Simulation summary

When CsRbTiBr3I3 (space group C2) is calculated with PET-OMAD-S (machine-learned potential), the mean atomic volume is 36.4 Å3/atom.

When CoAsP (space group P2_1) (-2.4% equibiaxial strain in (001)) is calculated with PET-OMat-S (machine-learned potential), the mean atomic volume is 13.9 Å3/atom.

We ran EAM (force field) on CuAl (space group P-6m2) (remark: doubtful: it relaxed to a cell whose proportions differ from the given one's by over 8%) and found that its mean atomic volume is 14.3 Å3/atom. In the lab, CuAl (C2/m) shows a volume of 14.03 Å³/atom (diffraction).

We ran revPBE on α-Ti (space group P63/mmc) and found that its mean atomic volume is 17.7 Å3/atom. Measurements on it find a volume of 17.64 Å³/atom (diffraction).

We ran DFT-PBE on FeRbTe2 (space group C2/c) (+1.5% equibiaxial strain in (100)) and found that its mean atomic volume is 36.7 Å3/atom.

We ran DFT-PBE on AlInGa2Sb4 (space group P-4m2) (-0.5% biaxial strain in the (100) plane) and found that its mean atomic volume is 31.5 Å3/atom.

When W2TaN3 (space group P-3m1) is calculated with DFT-PBEsol, the mean atomic volume is 10.2 Å3/atom.

When V3Hf2Ge (space group P6_3/mmc) is calculated with DFT-PBE, the mean atomic volume is 16.5 Å3/atom.

We ran DFT (LDA) on Cd2AsBr (space group R3m) and found that its mean atomic volume is 29.1 Å3/atom.

We ran DFT-PBEsol on monoclinic SnK2Cl6 (+1.6% equibiaxial strain in (010)) and found that its mean atomic volume is 28.4 Å3/atom. Measurements on unstrained SnK2Cl6 (P4/mnc) find a volume of 27.61 Å³/atom (diffraction).

When AlSb (space group F-43m) (+4.5% biaxial strain in the (111) plane) is calculated with DFT-PBE, the mean atomic volume is 32.5 Å3/atom. As measured, unstrained AlSb (F-43m) has a volume of 28.86 Å³/atom (diffraction).

We ran PET-OMat-S (machine-learned potential) on In4PAs2Sb (space group R3m) (-0.75% equibiaxial strain in (0001)) and found that its mean atomic volume is 30.2 Å3/atom.

When beta′-AgMg is calculated with DFT-PBEsol, the mean atomic volume is 17.7 Å3/atom. In the lab, AgMg (Pm-3m) shows a volume of 17.64 Å³/atom (diffraction).

We ran DFT-PBEsol on Al2Ga2N3P (space group Pm) and found that its mean atomic volume is 12.8 Å3/atom.

When VMg7 (space group I4/mmm) (+1.2% equibiaxial strain in (110)) is calculated with DFT-PBE, the mean atomic volume is 21.7 Å3/atom.

We ran MACE-MPA-0 (machine-learned potential) on YScGa4N6 (space group Cm) (-1.2% biaxial strain in the (001) plane) and found that its mean atomic volume is 12.8 Å3/atom.

When GaN (space group P6_3/mmc) is calculated with DFT (LDA), the mean atomic volume is 15.3 Å3/atom. Experimentally, GaN (P63mc) has a volume of 11.52 Å³/atom (diffraction).

We ran PBE+D3(BJ) on Bi2MnTe4 (space group R-3m) (uniaxial [11-20] strain of -1.5%) and found that its mean atomic volume is 30.3 Å3/atom. Experiment gives unstrained Bi2MnTe4 (R-3m) a volume of 31.69 Å³/atom (diffraction).

When SiSn (space group C2/c) is calculated with DFT (r2SCAN), the mean atomic volume is 26.8 Å3/atom.

We ran DFT-PBE on Fe3Co2Pt (space group Imma) (-0.5% biaxial strain in the (001) plane) and found that its mean atomic volume is 12.3 Å3/atom.

When Si3GeO8 (space group Pmmm) is calculated with PET-MAD-S 1.6 (machine-learned potential), the mean atomic volume is 8.2 Å3/atom.

When ordered Cd0.25Zn0.75O (space group P3m1) is calculated with DFT-PBEsol, the mean atomic volume is 12.8 Å3/atom.

When NbZrN2 (space group P4/mmm) (+3.6% equibiaxial strain in (001)) is calculated with DFT-PBE, the mean atomic volume is 12.1 Å3/atom.

We ran DFT-PBEsol on Al4HfZrC5 (space group R3m) (+2% biaxial strain in the (0001) plane) and found that its mean atomic volume is 12.2 Å3/atom.

We ran PBE+D4 on Al2B2N3As (space group R3m) (pressurized to 2 GPa) and found that its mean atomic volume is 10.0 Å3/atom.

When CrNaSe2 (space group C2/m) (pressurized to 1 GPa) is calculated with PET-OMat-S (machine-learned potential) (remark: not the ground state), the mean atomic volume is 20.7 Å3/atom. In experiments on CrNaSe2 (R-3m) at ambient pressure, the volume is 20.34 Å³/atom (4 K, diffraction).

When Zn5SSe4 (space group R3m) (-0.5% biaxial strain in the (0001) plane) is calculated with Stillinger-Weber (force field), the mean atomic volume is 22.1 Å3/atom.

When In2NiO4 (space group I4/mmm) is calculated with PET-OMat-S (machine-learned potential), the mean atomic volume is 11.9 Å3/atom.

We ran DFT-PBE on MgPdF4 (space group Cmmm) and found that its mean atomic volume is 12.9 Å3/atom.

We ran DFT-PBEsol on Sn2ZnCdO6 (space group R3) (uniaxial [11-20] strain of -1%) and found that its mean atomic volume is 12.1 Å3/atom.

When Sn8AuCo (space group C222) is calculated with optB86b-vdW, the mean atomic volume is 23.9 Å3/atom.

We ran MACE-MPA-0 (machine-learned potential) on HgMgSeTe (space group R3m) (uniaxial [1-100] strain of -3%) and found that its mean atomic volume is 31.9 Å3/atom.